Simulation summary

compound, space group, case, functional, remark, result, experimental value
In1 Mo4 S8, F-43m, -, MACE-MPA-0 (machine-learned potential), -, lowest optical phonon at the zone centre (negative if imaginary) 87.31 cm⁻¹, -
Al5 Ga1 N6, P31m, -, DFT (LDA), doubtful: it includes the strain energy of another functional's geometry, formation energy -1.62 eV per atom, -
Zr3Ag3Hg2, Pmm2, -, DFT-PBEsol, -, longest distance from Ag to its first shell of neighbours 3.106 Å, -
HfSiS, P4/nmm, +2% biaxial strain in the (001) plane, DFT-PBEsol, -, lowest optical phonon at the zone centre (negative if imaginary) 94.75 cm⁻¹, -
Mg1 Mo1 O6 Sr2, I4/m, "under uniaxial strain of +2.4% in the [100] direction, other dimensions fixed", optB86b-vdW, -, calculated band gap 2.24 eV, "unstrained Mg1 Mo1 O6 Sr2 (I4/m): band gap = 2.7 eV (powder, diffuse reflectance)"
hexagonal GaP, -, ε_biax = -1% in the (0001) plane, DFT-PBE, doubtful, electron effective mass 0.33 electron masses, "unstrained GaP (zincblende, F-43m): electron mass = 0.35 m_e"
hexagonal YAlO3, P63/mmc, -, DFT-PBEsol, -, volume 11.7 Å³ per atom, volume = 12.34 Å³/atom (diffraction)
Hf1 S4 Sn1, Cmmm, -, SCAN, doubtful, density of states within about 0.2 eV of the Fermi level 0.046 states/eV per atom, -